Simulation summary

DFT (PBEsol) predicts that PdTe<sub>2</sub> (palladium ditelluride) in P-3m1, trigonal (under uniaxial strain of -3% in the [11-20] direction) has a DOS near E<sub>F</sub> (about ±0.2 eV) of 0.480 states/eV per atom, an average v<sub>F</sub> of 6.820 10⁵ m/s, a direction-averaged ω<sub>p</sub> of 5.830 eV, a (ρλ)_avg over directions of 12.42 10⁻¹⁶ Ω m², an E<sub>strain</sub> of 5.181 meV atom⁻¹ and a σ<sub>uniaxial</sub> (tensile > 0) of -2.256 GPa. Measurements on PdTe2 (P-3m1) find a plasma energy of 4.5 eV (roughly, in the basal plane, at a low temperature, from the optical conductivity's spectral weight, on a single crystal).
WC predicts that nickeline (nickel arsenide) (P = 15 GPa) has a DOS near E<sub>F</sub> (about ±0.2 eV) of 0.469 states/eV per atom and an average v<sub>F</sub> of 6.026 10⁵ m/s.